Simulation summary

With r2SCAN, we obtain for zinc-blende InP (F-43m) (+0.75% uniaxial strain along [110]) an atomic volume of 26 Å3/atom. Experiment gives unstrained InP (F-43m) a volume of 25.03 Å³/atom (diffraction).

Calculations on Cs₂AgGaCl₆ (P3̄m1, #164) (under uniaxial strain of +2.4% in the [0001] direction) with PW91 yield an electron band mass of 0.75 m₀.

With PET-MAD-S 1.6 (machine-learned potential), we obtain for PtCu₃ (C2/m, #12) an atomic volume of 13 Å3/atom.

With PBE, we obtain for YRe2SiC (Cmcm) (+1% biaxial strain in the (001) plane) an atomic volume of 16 Å3/atom.

With PBE, we obtain for Ti₃Co₃GeSi₂ (P6̄, #174) (under uniaxial strain of +2.4% in the [11̄00] direction) a calculated band gap of 0.0 eV.

Calculations on cubic perovskite strontium titanate ((111) biaxial strain, ε = +1%) with GW (G₀W₀@LDA) yield a calculated band gap of 3.2 eV. Experimentally, unstrained SrTiO3 (cubic perovskite, Pm-3m) has a band gap of 3.2 eV.

Calculations on PdNi₂ (Immm, #71) (spins antiparallel between neighbouring (010) planes) with PBEsol yield a magnetic moment of 0.0 μB/atom.

With r2SCAN, we obtain for MoSeTe (P6̄m2, #187) an electron band mass of 0.70 m₀.

With PBEsol, we obtain for Fe2PdMn (P3m1) (+2% biaxial strain in the (0001) plane) (remark: not the ground state; doubtful) a DOS near E_F (about ±0.2 eV) of 1.145 states/eV per atom, a ⟨v_F⟩ of 2.615 10⁵ m/s, a spin polarization near the Fermi level of -12.40 %, a maximum site-projected spin moment of 2.358 μB, a strain-induced change in total energy of 11.70 meV atom⁻¹ and a mean in-plane stress (negative in compression) of 7.795 GPa.

With PBE, we obtain for Pd₆GeSi₂ (P6̄, #174) ((0001) biaxial strain, ε = +1.5%) a lattice constant a of 6.723 Å, a unit-cell edge length c of 3.411 Å, a ρ_calc of 9.542 g/cc, a mean nearest-neighbour (NN) spacing of 2.502 Å, a minimum first-shell coordination distance d_min of Pd of 2.450 Å and a longest Pd bond length in the first coordination shell of 2.950 Å.

With PBE, we obtain for titanium orthosilicate (TiSiO₄) (Cmmm, #65) a calculated direct band gap of 1.158 eV.

With PBEsol, we obtain for β-Si3N4 (P63/m) (+3.6% biaxial strain in the (0001) plane, other dimensions held) (remark: without LO-TO splitting) a highest-frequency Γ mode without LO–TO splitting of 957 cm-1. In experiments on unstrained Si3N4 (P63/m), the highest zone-centre phonon is 1047 cm⁻¹ (Raman).